First-principles data

Measurements on AlGaO3 (alloy, R-3c) find a band gap of 6.45 eV (film, XPS energy-loss onset). Within HSE06 hybrid DFT, AlGaO3 (space group Pna21, #33) is found to have a calculated bandgap of 5.45 eV.

GaCoMnV (space group P-43m, #215) was studied in r2SCAN meta-GGA, where its atomic volume equals 12.3 Å^3/atom.

Measurements on CrO2 (rutile, P42/mnm) find a saturation moment per atom of 0.67 μB (0 K). CrO2 (space group Pnma) was studied in r2SCAN+U, where its net spin moment equals 0.67 Bohr magnetons per atom.

Within r2SCAN+rVV10, YTeSe (space group Cmcm, #63) is found to have a ΔEf of -1.62 eV/atom.

BaSr2AlO4F (space group I4/mcm) (temperature: 600, carriers: electrons, doping: 19) was studied in r2SCAN meta-GGA, where its ratio of the maximum n-type power factor along the best axis to the worst-axis power factor at the same carrier concentration (AMSET, 600 K) equals 1.6, its ZT at optimal n-type doping (T = 600 K, assumed κL) equals 0.17, its CBM deformation potential E_def equals 1.2 eV, its ε∞ (AMSET input) equals 3.3, its low-frequency dielectric constant used as input to AMSET equals 13.3 and its effective polar phonon energy equals 51 meV.

warwickite MgGaO4B (gap: HSE06, wavelength: 589, thickness: 500) was studied in r2SCAN with independent particles and HSE06's gap, at 589 nm, where its real part of the refractive index at 589 nm (provided the direct gap exceeds the photon energy) equals 1.75 and its birefringence Δn at 589 nm for a photon energy below the direct gap equals 0.045.

Within r2SCAN+rVV10, CdLu2Se4 (space group Fd-3m, #227) is found to have a lattice thermal conductivity κa at 300 K from r2SCAN BTE calculations of 3.86 W/m-K, a lattice thermal cond. κ_latt ∥ b (T = 300 K, r2SCAN, Boltzmann eq.) of 3.86 W/m-K, a κL,c(300 K) from DFT (r2SCAN) + phonon BTE of 3.86 W/m-K, a MFP below which phonons contribute 50% of κ_lat at 300 K (r²SCAN, BTE) of 121.1 nm, an average lattice thermal conductivity κL at 300 K without isotope scattering (Boltzmann transport equation, r2SCAN) of 3.89 W/m-K and a r2SCAN BTE 4ph share of heat-carrying phonon scattering at T = 300 K of 12.1 %.

Within HSE06 hybrid DFT, C6N16 (space group P63/m) is found to have a ΔEf of 0.45 eV/atom.

BiGdTe (space group P4/nmm, #129) was studied in r2SCAN meta-GGA, where its bulk elastic modulus equals 60 GPa.

When VLuO4 (I41/amd) is measured, the density is 6.266 g/cm³ (zircon-type, single crystal, 296 K, X-ray density, single-crystal X-ray diffraction). Within r2SCAN meta-GGA, zircon-type VLuO4 (space group I41/amd, #141) is found to have a calculated density of 6.30 g/cc, a formation energy ΔEcp relative to the most competing phases of -195 meV atom⁻¹ and a cohesive energy of the solid of 6.64 eV/atom.

ZnCu2SiTeS3 (space group Cm, #8) (temperature: 300) was studied in HSE06 hybrid DFT, where its lattice thermal cond. κ_latt ∥ c (T = 300 K, HSE06, Boltzmann eq.) equals 4.74 W/m-K.

AlCdSbTe (space group R3m, #160) was studied in HSE06+D3, where its calculated min. direct gap equals 2.01 eV, its calculated density equals 5.30 g/cc and its formation energy ΔEcp relative to the most competing phases equals 17 meV atom⁻¹.

Within r2SCAN meta-GGA, ordered chalcopyrite SnZnP2 is found to have a LTC in the direction of easiest heat flow at 300 K from the phonon Boltzmann equation at the r2SCAN level of 38.88 W/m-K.

Within r2SCAN meta-GGA, Ca2Rh3Ge (space group R-3m) is found to have a root mean square Fermi velocity of 5.04 10⁵ m/s, a plasma energy along the a direction of 3.75 eV, an ωp,b of 3.75 eV and a Drude plasma frequency for E ∥ c of 5.00 eV.

Within PBE0, Na2CaP4O12 (space group P4/nbm) is found to have a static dielectric constant ε0 of 7.0.

ZnMg2S3 (space group Cmc21, #36) was studied in r2SCAN+rVV10, where its calculated density equals 2.72 g/cc, its formation energy ΔEcp relative to the most competing phases equals 42 meV atom⁻¹ and its cohesive energy of the solid equals 3.83 eV/atom.

Be3ZnTe4 (space group I-42m, #121) (temperature: 600, bands: hse06, carriers: electrons, doping: 19) was studied in AMSET without the carriers' screening of phonons (r2SCAN's bands fitted to HSE06's, with spin-orbit coupling), where its μe (AMSET, 600 K) equals 58 cm²/(V s), its AMSET-calculated n-type mobility at 600 K along the axis with the second-highest mobility equals 72 cm²/(V s), its polar optical phonon (POP) fraction of intrinsic electron scattering at 600 K equals 90 %, its Fröhlich scattering rate for electrons in the pristine material at 600 K equals 60.1 per ps, its electron drift mobility μ computed using AMSET at a carrier density of 10¹⁹ cm⁻³ and 600 K equals 39 cm²/(V s) and its σ (AMSET, ne = 10¹⁹ cm⁻³, T = 600 K) equals 62 S/cm.

Within r2SCAN meta-GGA, trirutile Al2TeO6 is found to have a lattice thermal conductivity κa at 300 K from r2SCAN BTE calculations of 31.00 W/m-K, a lattice thermal cond. κ_latt ∥ b (T = 300 K, r2SCAN, Boltzmann eq.) of 31.00 W/m-K, a κL,c(300 K) from DFT (r2SCAN) + phonon BTE of 35.65 W/m-K, a MFP below which phonons contribute 50% of κ_lat at 300 K (r²SCAN, BTE) of 96.7 nm, an average lattice thermal conductivity κL at 300 K without isotope scattering (Boltzmann transport equation, r2SCAN) of 33.73 W/m-K and a r2SCAN BTE 4ph share of heat-carrying phonon scattering at T = 300 K of 1.8 %.

Cs2CdSnTe4 (space group I-42m) was studied in r2SCAN meta-GGA, where its net spin moment equals 0.00 Bohr magnetons per atom.

Within r2SCAN+rVV10, the (010) face of AuCdKSe2 (space group Cmme, #67) is found to have an ionization potential of 3.39 eV.

Within r2SCAN+rVV10, half-Heusler SnPtTh is found to have a calculated density of 11.68 g/cc, a formation energy ΔEcp relative to the most competing phases of -90 meV atom⁻¹ and a cohesive energy of the solid of 6.47 eV/atom.

VTiCuS4 (space group Pmma, #51) was studied in r2SCAN meta-GGA (remark: the magnetic order is undecided), where its net spin moment equals 0.28 Bohr magnetons per atom.

Within HSE06 hybrid DFT, BiLaSe3 (space group Cmcm, #63) is found to have a calculated min. direct gap of 1.39 eV.

The (11-22) face of Sc5Si3 (space group P63/mcm, #193) was studied in r2SCAN meta-GGA, where its workfunction equals 3.49 eV.